{"compound": "Mg3HfZr2Ir3Al3", "space_group": "Imm2", "method": "DFT (LDA)", "remark": "doubtful: it includes the strain energy of another functional's geometry", "enthalpy of mixing ΔH_mix from the F-43m end members MgZrIrAl and MgHfIrAl [meV per atom]": -0.130}
{"compound": "β-mercury sulfide", "system": "-0.5% uniaxial deformation along [001]", "method": "BLYP", "lowest optical phonon frequency at Γ (imaginary shown as negative) [cm-1]": 133.5}
{"compound": "yttrium aluminum tin carbide (Y6AlSnC2)", "space_group": "No. 225", "method": "MACE-MPA-0 (machine-learned potential)", "lowest optical phonon frequency at Γ (imaginary shown as negative) [cm-1]": 25.08}
{"compound": "In2S2Se", "space_group": "No. 109", "method": "DFT-r2SCAN", "ΔEf [eV/atom]": -0.7}
{"compound": "rhodium zinc germanide (Rh2ZnGe)", "space_group": "No. 123", "method": "DFT-PBEsol", "C13 [GPa]": 167.1, "C33 [GPa]": 261.2, "C44 [GPa]": 58.64, "unscreened plasma energy averaged over polarisation directions [eV]": 4.845, "in-plane Drude plasma frequency [eV]": 5.103, "Drude plasma energy ħω_p along the c axis [eV]": 4.284}
{"compound": "baddeleyite titanium dioxide", "system": "+1.5% shear, axes [100] and [010]", "method": "DFT-PBEsol", "calculated energy band gap [eV]": 2.2, "measured": "unstrained TiO2 (anatase, I41/amd): band gap = 3.2 eV"}
{"compound": "Hf2MoPt intermetallic", "space_group": "No. 123", "method": "DFT-HSE06", "density of electronic states g(E) within roughly 0.2 eV on either side of the Fermi level [states/eV per atom]": 0.518, "Fermi-surface average of vF [10⁵ m/s]": 5.204}
{"compound": "2H-tungsten diselenide", "space_group": "No. 194", "system": "1.5 GPa", "method": "DFT (LDA)", "calculated minimum direct band gap [eV]": 1.649, "measured": "WSe2 (P63/mmc): smallest direct gap = 1.69 eV (as the energy of the A exciton, extrapolated to 0 K, by reflectance contrast spectroscopy, on a flake 20 nm thick)"}
{"compound": "zirconium hafnium carbide (ZrHf3C4)", "space_group": "No. 65", "method": "DFT (LDA)", "density of electronic states g(E) within roughly 0.2 eV on either side of the Fermi level [states/eV per atom]": 0.147}
{"compound": "BaMgAsBr", "space_group": "No. 129", "system": "biaxial ε∥ = +1%, (110) plane", "method": "DFT-HSE06", "lowest optical phonon frequency at Γ (imaginary shown as negative) [cm-1]": 35.61}
{"compound": "CaZn intermetallic", "space_group": "No. 221", "method": "HISS", "atomic volume [Å³ per atom]": 26}
{"compound": "SeF4 (selenium tetrafluoride)", "space_group": "No. 4", "system": "0.5 GPa", "method": "rVV10", "lowest optical phonon frequency at Γ (imaginary shown as negative) [cm-1]": 26.58}
{"compound": "SrBa intermetallic", "space_group": "No. 221", "method": "TM", "atomic volume [Å³ per atom]": 58}
{"compound": "Pd3Al intermetallic", "space_group": "No. 127", "method": "DFT-r2SCAN", "density of electronic states g(E) within roughly 0.4 eV on either side of the Fermi level [states/eV per atom]": 0.535}
{"compound": "Rh3PtAl4", "space_group": "Pmmm", "system": "at 6 GPa", "method": "HSE12", "remark": "without LO-TO splitting", "highest-frequency Γ mode without LO–TO splitting [cm-1]": 356}
{"compound": "La2AsBi", "space_group": "No. 166", "method": "HISS+SOC", "atomic volume [Å³ per atom]": 33}
{"compound": "MnCuGa intermetallic", "space_group": "No. 194", "system": "biaxially strained by +2.4% in the (11-20) plane, cell otherwise fixed", "method": "DFT-PBEsol", "net magnetic moment μ [μB/atom]": 1.0}
{"compound": "lanthanum niobium oxide (La3NbO7)", "space_group": "No. 63", "method": "DFT-PBEsol", "remark": "without LO-TO splitting", "highest-frequency Γ mode without LO–TO splitting [cm-1]": 806}
{"compound": "PdAuIn2", "space_group": "P4/mmm", "system": "at 5 GPa", "method": "SevenNet-l3i5 (machine-learned potential)", "remark": "doubtful: it relaxed to a cell whose proportions differ from the given one's by over 8%", "atomic volume [Å³ per atom]": 19}
{"compound": "LaPt2Al2 intermetallic", "space_group": "No. 123", "system": "at the lattice parameters of LaPt2Zn2", "method": "vdW-DF3-opt2", "density of electronic states g(E) within roughly 0.2 eV on either side of the Fermi level [states/eV per atom]": 0.604}
{"compound": "normal spinel magnesium aluminate", "system": "-1% uniaxial deformation along [110]", "method": "DFT-PBEsol", "atomic volume [Å³ per atom]": 9, "measured": "unstrained MgAl2O4 (Fd-3m): volume = 9.45 Å³/atom (diffraction)"}
{"compound": "Fe7Al2 intermetallic", "space_group": "No. 164", "method": "HSE12s", "calculated energy band gap [eV]": 0.0}
{"compound": "In2GaPAs2", "space_group": "No. 119", "method": "DFT-r2SCAN", "ΔEf [eV/atom]": -0.4}
{"compound": "zirconium manganese cobalt silicide (ZrMnCoSi)", "space_group": "No. 216", "method": "DFT-PBEsol", "atomic volume [Å³ per atom]": 13}
{"compound": "lead tin selenide (Pb5Sn3Se8)", "space_group": "No. 166", "method": "sX-LDA", "remark": "doubtful: the gap is so narrow that the bands may be crossed or inverted", "calculated energy band gap [eV]": 0.1}
{"compound": "ScRhIr2 intermetallic", "space_group": "No. 123", "method": "SevenNet-0 (machine-learned potential)", "atomic volume [Å³ per atom]": 15}
{"compound": "Sc2Fe3Ir intermetallic", "space_group": "No. 166", "method": "PBEsol+DMFT", "largest paramagnetic-state d-shell local moment at long times [μB]": 1.096, "largest equal-time local magnetic moment of any d shell [μB]": 2.060, "ratio of the quasiparticle effective mass to the band mass": 2.378}
{"compound": "MnPt", "space_group": "Pmma", "method": "r²SCAN-L", "remark": "not the ground state", "ΔEf [eV/atom]": -0.5}
{"compound": "wurtzite-kesterite Ag2ZnSiS4", "system": "biaxially strained by +3% in the (010) plane, cell otherwise fixed", "method": "DFT-r2SCAN", "E_strained − E_unstrained [meV per atom]": 16.70, "average in-plane stress (σxx + σyy)/2 (tensile > 0) [GPa]": 3.939}
{"compound": "WRuIrCo intermetallic", "space_group": "No. 47", "method": "SevenNet-0 (machine-learned potential)", "ΔEf [eV/atom]": -0.2}
{"compound": "magnesium calcium oxide (Mg3CaO4)", "space_group": "No. 47", "method": "PET-OMAD-S (machine-learned potential)", "remark": "without LO-TO splitting", "highest-frequency Γ mode without LO–TO splitting [cm-1]": 577}
{"compound": "Mn4S3Se", "space_group": "No. 8", "method": "DFT-r2SCAN", "remark": "not the ground state", "average Mn-site bond length (4 nearest neighbors) [angstrom]": 2.475}